PET-MAD (a learned potential that was trained on r²SCAN), at its own relaxed structure and not DFT's run on antifluorite K2O finished: cell volume per atom = 21.5 A^3/atom [experiment: volume = 22.22 Å³/atom (diffraction)]
r²SCAN+D4 run on orthorhombic GaLiSe2 finished: cell volume per atom = 23.1 A^3/atom [experiment: volume = 22.98 Å³/atom (diffraction)]
revPBE+D3 run on zircon VGdO4 finished: cell volume per atom = 13.8 A^3/atom [experiment: volume = 13.86 Å³/atom (293 K, diffraction)]
r²SCAN+rVV10 run on cubic PbMg2 (space group Fm-3m) finished: cell volume per atom = 26.3 A^3/atom [experiment: volume = 26.38 Å³/atom (293 K, diffraction)]